Computed values

[EAM (force field)] Cu4MoTaTi6 (space group I4/mmm) (remark: doubtful: it relaxed to a cell whose proportions differ from the given one's by over 8%): cell volume per atom = 15.6 Å³ per atom
[HSE12s] chalcopyrite zinc silicon phosphide: cell volume per atom = 19.1 Å³ per atom
[MACE-MPA-0 (machine-learned potential)] magnesium selenide (space group P3121): cell volume per atom = 20.8 Å³ per atom
[GGA-PBEsol] VB (space group P21/m): cell volume per atom = 8.9 Å³ per atom [experiment: VB (Cmcm): volume 9.43 Å³/atom (diffraction)]
[GGA-PBEsol] PdRb2O2 (space group Immm): cell volume per atom = 17.5 Å³ per atom
[GGA-PBEsol] AgCuPt3Ti (space group Pm): cell volume per atom = 14.6 Å³ per atom
[CHGNet 0.3.0 (machine-learned potential)] CuCoPd2O4 (space group P2/m): cell volume per atom = 11.2 Å³ per atom
[r²SCAN] chalcopyrite AgAlSe2 (space group I-42d): cell volume per atom = 24.6 Å³ per atom [experiment: volume 23.83 Å³/atom (diffraction)]
[r²SCAN] SnGe2SiO8 (space group P2/m): cell volume per atom = 9.6 Å³ per atom
[r²SCAN] ScK3H6 (space group C2/m): cell volume per atom = 18.0 Å³ per atom
[HSE] RbK5P2 (space group P3m1): cell volume per atom = 36.1 Å³ per atom
[GGA-PBEsol] ordered ScTe0.5S0.5 (space group R3m): cell volume per atom = 20.3 Å³ per atom
[PET-OMat-S (machine-learned potential)] Ag3AsS4 (space group Pmn21): cell volume per atom = 23.2 Å³ per atom [experiment: volume 22.33 Å³/atom (diffraction)]
[PET-OMat-S (machine-learned potential)] Ru3Ti4 (space group R-3): cell volume per atom = 14.9 Å³ per atom
[r²SCAN] CuSc5Se6S2 (space group R3m): cell volume per atom = 23.5 Å³ per atom
[r²SCAN] InCdZnCuS4 (space group I-4): cell volume per atom = 21.7 Å³ per atom